Computed values

Formula & Space group & Functional & V/N [Å³/atom] & measured \\
\hline
barium boride (BaB$_6$) & Pm$\bar{3}$m & HSEsol & 10.9 & volume = 11.11 Å³/atom (diffraction) \\
Pb$_2$VO$_2$(SeO$_3$)$_2$Cl & P2$_1$ & DFT-r2SCAN & 15.9 & volume = 15.75 Å³/atom (293 K, diffraction) \\
L12 Fe$_3$Pt & - & BLYP & 13.7 & volume = 12.97 Å³/atom (diffraction) \\
Cs2AgVS4 & Fddd & DFT-r2SCAN & 31.8 & volume = 30.87 Å³/atom (diffraction) \\
potassium hexaboride (KB$_6$) & Pm$\bar{3}$m & AM05 & 10.6 & - \\
rock-salt europous oxide & - & PBEsol, at 300 K with vibrations, on the crystal relaxed again in that & 15.5 & volume = 17.01 Å³/atom (diffraction) \\
AlB2-type vanadium diboride & P6/mmm & rev-vdW-DF2 & 7.8 & volume = 7.93 Å³/atom (295 K, diffraction) \\
Ru$_3$Sn$_7$ & Im$\bar{3}$m & RPBE & 21.7 & volume = 20.46 Å³/atom (293 K, diffraction) \\